{"formula": "BaO8Se2Tl2", "sg": "R-3m, No. 166", "xc": "PBEsol", "average volume per atom [Å^3/atom]": 16.7}
{"formula": "Sn2GePb5", "sg": "Amm2", "xc": "PET-MAD-S 1.6 (machine-learned potential)", "average volume per atom [Å^3/atom]": 37.5}
{"formula": "La2SiO5", "sg": "C2/c", "case": "-3% biaxial strain in the (001) plane", "xc": "PBEsol", "average volume per atom [Å^3/atom]": 15.4}
{"formula": "AlCuTe2", "sg": "Pmm2, No. 25", "xc": "MACE-MPA-0 (machine-learned potential)", "average volume per atom [Å^3/atom]": 28.3}
{"formula": "B2Co3Fe", "sg": "Fmm2, No. 42", "xc": "r2SCAN", "average volume per atom [Å^3/atom]": 8.7}
{"formula": "Ge4NiPt", "sg": "P21212, No. 18", "xc": "MACE-MPA-0 (machine-learned potential)", "average volume per atom [Å^3/atom]": 17.1}
{"formula": "Ge4Zn2O4Br3Cl", "sg": "P1", "case": "at 8 GPa", "xc": "BEEF-vdW", "average volume per atom [Å^3/atom]": 16.7}
{"formula": "Rb3TaTe4", "sg": "I-43m, No. 217", "case": "+3.6% isotropic strain within the (001) plane", "xc": "PBEsol", "average volume per atom [Å^3/atom]": 43.9}
{"formula": "TiTa2Mo5", "sg": "I4/mmm", "case": "+1.6% uniaxial strain along [110]", "xc": "PBEsol", "average volume per atom [Å^3/atom]": 15.9}
{"formula": "ordered ZnS0.5Se0.5", "sg": "Cm, No. 8", "case": "Cm ordered phase, 61% dissimilar pairs", "xc": "PBEsol", "average volume per atom [Å^3/atom]": 20.7}
{"formula": "Al4CuIr2", "sg": "R-3m, No. 166", "xc": "PBEsol", "average volume per atom [Å^3/atom]": 14.6}
{"formula": "In4Ir", "sg": "Im-3m, No. 229", "xc": "MS0", "average volume per atom [Å^3/atom]": 23.9}
{"formula": "ClEuH", "sg": "P4/nmm, No. 129", "case": "+0.5% [110] uniaxial strain", "xc": "r2SCAN", "average volume per atom [Å^3/atom]": 18.6}
{"formula": "C8H10Se4", "sg": "P21, No. 4", "xc": "rVV10", "average volume per atom [Å^3/atom]": 12.3}
{"formula": "Au2CdGeS4", "sg": "Pmn21, No. 31", "xc": "PET-OMat-S (machine-learned potential)", "average volume per atom [Å^3/atom]": 25.1}
{"formula": "NiPt5Zn4", "sg": "P4/mmm, No. 123", "xc": "SCAN", "average volume per atom [Å^3/atom]": 13.6}
{"formula": "P", "sg": "P42/mnm, No. 136", "experiment": "P (Cmce): volume = 19.03 Å³/atom (293 K, diffraction)", "xc": "r²SCAN+D3(BJ)", "average volume per atom [Å^3/atom]": 18.3}
{"formula": "Bi2Li2O4Se2Zr", "sg": "I4/mmm, No. 139", "xc": "r²SCAN+D3(BJ)", "average volume per atom [Å^3/atom]": 15.3}
{"formula": "CdGeMn", "sg": "P4/nmm, No. 129", "xc": "r²SCAN+rVV10", "average volume per atom [Å^3/atom]": 18.0}
{"formula": "Ag2PbSnO4", "sg": "P-6m2", "case": "at 6 GPa", "xc": "PET-OMAD-S (machine-learned potential)", "average volume per atom [Å^3/atom]": 15.6}
{"formula": "Cs2Li2O4Rh", "sg": "Immm, No. 71", "xc": "PET-OMat-S (machine-learned potential)", "average volume per atom [Å^3/atom]": 16.7}
{"formula": "Al6IrNiRu4", "sg": "P4mm, No. 99", "xc": "SevenNet-l3i5 (machine-learned potential)", "average volume per atom [Å^3/atom]": 13.5}
{"formula": "BaCuLaS2Se", "sg": "Cmcm, No. 63", "xc": "PBEsol", "average volume per atom [Å^3/atom]": 25.6}
{"formula": "1T-S2Ti", "sg": "P-3m1, No. 164", "experiment": "volume = 19.14 Å³/atom (diffraction)", "xc": "rev-vdW-DF2", "average volume per atom [Å^3/atom]": 18.7}
{"formula": "H6LaRh", "sg": "R-3m, No. 166", "xc": "optB86b-vdW", "average volume per atom [Å^3/atom]": 9.0}
{"formula": "WPt7", "sg": "Fm-3m", "xc": "rVV10", "average volume per atom [Å^3/atom]": 16.1}
{"formula": "Bi2Si3O9", "sg": "P63/m", "case": "at 4 GPa", "xc": "PBEsol", "average volume per atom [Å^3/atom]": 13.0}
{"formula": "AsGa2Te", "sg": "P63/mmc, No. 194", "xc": "HSE12", "average volume per atom [Å^3/atom]": 21.6}
{"formula": "Ti3Ag3Ni2", "sg": "R-3m", "xc": "PBEsol", "average volume per atom [Å^3/atom]": 14.8}
{"formula": "Au4Bi3Ga3", "sg": "P3m1, No. 156", "case": "-0.5% isotropic strain within the (0001) plane", "xc": "r2SCAN", "average volume per atom [Å^3/atom]": 23.4}
{"formula": "MnPd4Sc5", "sg": "P4/mmm, No. 123", "case": "ferromagnetic order", "xc": "PBEsol", "average volume per atom [Å^3/atom]": 17.0}
{"formula": "FeRh2Se6", "sg": "C2/m, No. 12", "xc": "PET-OMat-S (machine-learned potential)", "average volume per atom [Å^3/atom]": 18.7}